DFT results

CuPt-ordered InP0.5As0.5, [0001] axis strained uniaxially by +1% by GFN1-xTB (tight binding) (remark: without LO-TO splitting) -> highest zone-center phonon 325 cm-1
intermetallic WNi [P4/mmm, no. 123], -2.4% (001) biaxial strain by PBE (remark: without LO-TO splitting) -> highest zone-center phonon 260 cm-1
wurtzite ZnO by revPBE+D3 (remark: without LO-TO splitting) -> highest zone-center phonon 519 cm-1 [lab value: highest zone-centre phonon = 551.7 cm⁻¹ (single crystal, 10 K, inelastic neutron scattering)]
InGaTe2 [P-6m2] by PBE+D3(BJ) (remark: without LO-TO splitting) -> highest zone-center phonon 273 cm-1
ordered Sc0.25In0.75N [Pm-3m, no. 221], [111] axis strained uniaxially by +2.4% by PBE (remark: without LO-TO splitting) -> highest zone-center phonon 460 cm-1
GaBNP [P3m1], at 5 GPa by PBE (remark: without LO-TO splitting) -> highest zone-center phonon 887 cm-1
tantalum niobium vanadium oxide (TaNbV2O10) [Pm, no. 6], -1.2% (100) biaxial strain by r2SCAN (remark: without LO-TO splitting) -> highest zone-center phonon 1019 cm-1
ordered Cd0.5Hg0.5Se [R3m, no. 160] by Stillinger-Weber (force field) (remark: without LO-TO splitting) -> highest zone-center phonon 249 cm-1
K2TeBr3I3 [R3m, no. 160] by PET-OMat-S (machine-learned potential) (remark: without LO-TO splitting) -> highest zone-center phonon 173 cm-1
iron selenide (FeSe), 2D sheet, under an in-plane biaxial strain of +1.5% by LDA (remark: doubtful; without LO-TO splitting) -> highest zone-center phonon 349 cm-1
cubic GaAs, +3% shear, axes [110] and [001] by bond-order (force field) (remark: without LO-TO splitting) -> highest zone-center phonon 306 cm-1 [lab value: unstrained GaAs (F-43m): highest zone-centre phonon = 267.5 cm⁻¹ (zone-centre TO phonon)]
h-BN-type MgO by PBE (remark: without LO-TO splitting) -> highest zone-center phonon 529 cm-1 [lab value: MgO (rocksalt, Fm-3m): highest zone-centre phonon = 401 cm⁻¹ (powder, IR absorption)]
barium zirconium tin oxide (Ba2ZrSnO6) [P4/mmm, no. 123] by PBEsol (remark: without LO-TO splitting) -> highest zone-center phonon 714 cm-1
Sb2SeTe2, 2D sheet, under an in-plane biaxial strain of -1.5% by PBEsol (remark: without LO-TO splitting) -> highest zone-center phonon 194 cm-1
PbHgS2 [R-3m], at 8 GPa by PET-OMAD-S (machine-learned potential) (remark: without LO-TO splitting) -> highest zone-center phonon 261 cm-1
ordered Ge0.25Si0.75 [P-4m2, no. 115] by PBEsol (remark: without LO-TO splitting) -> highest zone-center phonon 486 cm-1 [lab value: Ge0.25Si0.75 (diamond-type random alloy, Fd-3m): highest zone-centre phonon = 502 cm⁻¹ (film, 300 K, Raman scattering)]
rock salt TiC [Fm-3m, no. 225], +2% (111) biaxial strain by GFN1-xTB (tight binding) (remark: without LO-TO splitting) -> highest zone-center phonon 354 cm-1
Mg2GeSnO6 [R3, no. 146] by SevenNet-0+D3(BJ) (machine-learned potential) (remark: without LO-TO splitting) -> highest zone-center phonon 645 cm-1
fluorite-type CuAl2 by PBE (remark: without LO-TO splitting) -> highest zone-center phonon 273 cm-1
TiGeO4 [Pnc2], on the lattice of SnGeO4 by PBE (remark: without LO-TO splitting) -> highest zone-center phonon 675 cm-1
antiperovskite Fe3ZnN by MACE-MPA-0 (machine-learned potential) (remark: without LO-TO splitting) -> highest zone-center phonon 474 cm-1
lanthanum yttrium titanium oxide (LaYTi2O6) [P4/mmm, no. 123] by PET-OMat-S (machine-learned potential) (remark: without LO-TO splitting) -> highest zone-center phonon 679 cm-1
wurtzite ZnS [P63mc] by PBEsol (remark: without LO-TO splitting) -> highest zone-center phonon 336 cm-1 [lab value: ZnS (F-43m): highest zone-centre phonon = 278 cm⁻¹ (at 16 K, by Raman scattering)]
ordered Ta0.25Nb0.75S2 [Cmmm, no. 65] by PBEsol (remark: without LO-TO splitting) -> highest zone-center phonon 441 cm-1
Ti2Co2GeSi [P-6, no. 174] by PET-OMat-S (machine-learned potential) (remark: without LO-TO splitting) -> highest zone-center phonon 421 cm-1
cubic perovskite YAlO3 [Pm-3m] by PBE (remark: without LO-TO splitting) -> highest zone-center phonon 759 cm-1
ZrSi5N8 [I-4, no. 82] by PET-OMAD-S (machine-learned potential) (remark: without LO-TO splitting) -> highest zone-center phonon 952 cm-1
ZrSi5C6 [P3m1, no. 156] by SevenNet-0 (machine-learned potential) (remark: without LO-TO splitting) -> highest zone-center phonon 854 cm-1
ordered ZnSe0.5Te0.5 [P-4m2, no. 115], [110] axis strained uniaxially by +1% by PBE (remark: without LO-TO splitting) -> highest zone-center phonon 183 cm-1
copper silver oxide (CuAg3O2) [R-3m, no. 166] by MACE-MPA-0 (machine-learned potential) (remark: without LO-TO splitting) -> highest zone-center phonon 581 cm-1
intermetallic NiAl2 [P-3m1, no. 164], +0.5% (0001) biaxial strain by PBEsol (remark: without LO-TO splitting) -> highest zone-center phonon 359 cm-1
RbYOTe [Pmm2, no. 25], -1.5% (001) biaxial strain by PBE (remark: without LO-TO splitting) -> highest zone-center phonon 383 cm-1